| Crystal | Space group | Case | experiment | Method | Remark | Result |
|---|---|---|---|---|---|---|
| GeSe | - | 2D form, -1% biaxial strain in its plane | - | DFT-HSE06 | doubtful | ionization potential 6.1 eV |
| TaGe | F-43m | - | - | DFT-PBEsol | without LO-TO splitting | highest phonon wavenumber at q = 0 (without LO–TO splitting) 239 cm-1 |
| SrZn₂N₂ | P2/m | +1.6% uniaxial strain along [100], other dimensions held | - | DFT-r2SCAN | - | mean density of states in a window of roughly ±0.2 eV centred on EF 0.172 states/eV per atom; E(ε) − E(0) 1.395 meV/atom; uniaxial tensile stress (negative in compression) 2.006 GPa |
| perovskite CaTiO₃ | Pnma | +1% uniaxial strain along [001] | unstrained CaTiO3 (Pnma): band gap 3.62 eV | WC | - | calculated bandgap 2.4 eV |
| Sr₂BiNbO₆ | I4/m | - | - | revTPSS | - | formation energy from the elements -2.4 eV atom⁻¹ |
| InGaAl2P4 | P-42m | -1.2% uniaxial strain along [001] | - | PET-OMAD-S (machine-learned potential) | - | E(ε) − E(0) 0.589 meV/atom; uniaxial tensile stress (negative in compression) -0.754 GPa |
| Cd₆Se₅Te | Cm | +1.5% biaxial strain in the (010) plane | - | DFT-PBEsol | - | E(ε) − E(0) 2.532 meV/atom; average in-plane stress (σxx + σyy)/2 (tensile > 0) 1.049 GPa |
| InGaSSe | - | 2D form | - | GLLB-SC | - | calculated Eg (direct) 3.026 eV |
| ScInN2 | Pm | +1.5% uniaxial strain along [100] | - | DFT-PBEsol | - | length of lattice vector a 5.685 Å; b-axis length 3.230 Å; cell length c 7.832 Å; density 6.505 g/cm3; mean nearest-neighbor separation 2.257 Å; shortest N–X distance (X in the first shell) 2.225 Å |
| Zn3CdO4 | Cm | on the lattice of Zn3GeO4 | - | DFT (LDA) | - | mean density of states in a window of roughly ±0.2 eV centred on EF 0.095 states/eV per atom |
| Al₆SiGe | P6̄m2 | +3% uniaxial strain along [1-100], other dimensions held | - | DFT-PBE | doubtful: the k-mesh, or the interpolation on it, may be too coarse | mean density of states in a window of roughly ±0.2 eV centred on EF 0.455 states/eV per atom |
| Cs₄RhCuC₄ | P3̄m1 | +3% biaxial strain in the (11-20) plane | - | vdW-DF | - | E(ε) − E(0) 17.78 meV/atom; average in-plane stress (σxx + σyy)/2 (tensile > 0) 2.922 GPa |
| Ba2PbNb3O9 | P4/mmm | at 5 GPa | - | DFT-r2SCAN | doubtful | mean density of states in a window of roughly ±0.4 eV centred on EF 0.260 states/eV per atom |
| Zr2Nb3C2N3 | R3m | - | - | vdW-DF2 | - | cell volume per atom 12 Å3/atom |
| MgCdZnO₃ | P3m1 | +2% biaxial strain in the (11-20) plane, other dimensions held | - | PBE+D3(BJ) | - | hole effective mass (harmonic mean over directions) 1.107 m_0 |
| Cs₂AuAsI₆ | P4/mmm | - | - | DFT-PBEsol | - | mean density of states in a window of roughly ±0.2 eV centred on EF 0.276 states/eV per atom |
| Ge₃Si₅ | P3m1 | +1.8% shear strain between [1-100] and [11-20] | - | DFT-PBE | - | E(ε) − E(0) 1.311 meV/atom; τ 1.081 GPa |
| KNaH₂ | P4/mmm | +4.5% shear strain between [110] and [001] | - | RPBE+D3 | without LO-TO splitting | highest phonon wavenumber at q = 0 (without LO–TO splitting) 759 cm-1 |
| Gd3Ru8B2C4 | Fmmm | - | - | PBE+U | - | calculated k-mesh bandgap (can be wider than the actual bandgap, values under 0.1 eV given as 0) 0.00 eV |
| Au₃In₃N₂Sb₂ | P4mm | at 1 GPa | - | RPBE | - | mean density of states in a window of roughly ±0.2 eV centred on EF 0.463 states/eV per atom |
| Ta3S4 | C2/m | - | - | DFT-PBE | - | calculated bandgap 0.0 eV |
| SnGe₂SeTe₂ | Imm2 | - | - | mBJ | doubtful: the gap is so narrow that the bands may be inverted | hole effective mass (harmonic mean over directions) 0.104 m_0 |
| VSe2 | - | sheet, on the lattice of NbSe2 | - | DFT-r2SCAN | doubtful | mean density of states in a window of roughly ±0.2 eV centred on EF 0.479 states/eV per atom; spin polarization around the Fermi energy 82.65 % |
| CdI2-type PtSe₂ | - | -3% uniaxial strain along [1-100], other dimensions held | - | PBE+D3(BJ) | - | mean nearest-neighbor separation 2.497 Å; shortest Pt–X distance (X in the first shell) 2.497 Å; longest Pt bond length in the first coordination shell 2.518 Å |
| rutile-type RuO₂ | - | - | a = 4.49, c = 3.106 Å, density 7.05 g/cm³ (tetragonal, 298 K) | DFT-PBEsol | - | length of lattice vector a 4.466 Å; cell length c 3.094 Å; density 7.161 g/cm3; mean nearest-neighbor separation 1.933 Å; shortest Ru–X distance (X in the first shell) 1.933 Å; longest Ru bond length in the first coordination shell 1.973 Å |
| Ga₃AlSb₄ | R3m | +2% uniaxial strain along [0001], other dimensions held | - | PET-OMat-S (machine-learned potential) | - | E(ε) − E(0) 3.417 meV/atom; uniaxial tensile stress (negative in compression) 1.774 GPa |
| Ba2MnTaO6 | P4/mmm | - | - | PET-OMat-S (machine-learned potential) | - | B0 124 GPa |
| face-centered cubic Ir | - | - | C44 256 GPa (single crystal, 300 K), Poisson's ratio 0.26 (fcc, 293 K), longitudinal speed of sound 5285 m/s (polycrystal, 293 K), transverse speed of sound 3042 m/s (polycrystal, 293 K), Debye temperature 420 K (low-temperature value) | DFT-PBE | - | C44 256.4 GPa; polycrystalline Poisson's ratio ν (Hill average) 0.238; polycrystalline longitudinal sound velocity 5.407 km s⁻¹; transverse wave speed cT in a polycrystalline solid 3.170 km s⁻¹; θD from elastic constants 429.1 K |
| CoFe | Cmmm | +1.5% uniaxial strain along [100] | - | DFT-PBEsol | - | longest Fe bond length in the first coordination shell 2.441 Å; mean lateral strain ε_lat -0.564 % |
| KHAs₂O₆ | P2₁/c | - | - | DFT-PBE | - | length of lattice vector a 6.227 Å; b-axis length 9.824 Å; cell length c 9.356 Å; density 3.334 g/cm3; mean nearest-neighbor separation 1.701 Å; conventional unit-cell parameter β 95.46 ° |
| fcc Cu | - | - | C44 75.4 GPa (cubic, single crystal, 298 K), Poisson's ratio 0.343 (A1 (fcc)), longitudinal speed of sound 4.76 km/s (polycrystal, 295 K), transverse speed of sound 2.27 km/s (298 K), Debye temperature 310 K (fcc, approximate, temperature dependent) | DFT-r2SCAN | - | C44 89.70 GPa; polycrystalline Poisson's ratio ν (Hill average) 0.342; polycrystalline longitudinal sound velocity 5.073 km s⁻¹; transverse wave speed cT in a polycrystalline solid 2.486 km s⁻¹; θD from elastic constants 368.4 K |
| CdSbS₂Br | C2/m | +1.5% uniaxial strain along [100] | - | HSE06@PBE | - | calculated Eg (direct) 2.329 eV |